Simulation summary

We ran DFT-LDA on CoNi3Si8 [Pm-3m] (+1% biaxial strain in the (001) plane) (remark: doubtful) and found that its electronic density of states near the Fermi level (within about 0.4 eV) is 0.197 states/eV per atom.
When yttrium tantalate [No. 4] ((001) biaxial strain, ε = +1.6%) is calculated with GGA-PBE, the average volume per atom is 12 Å³/atom. Experimentally, unstrained YTaO4 (P2/c) has a volume of 12.22 Å³/atom (diffraction).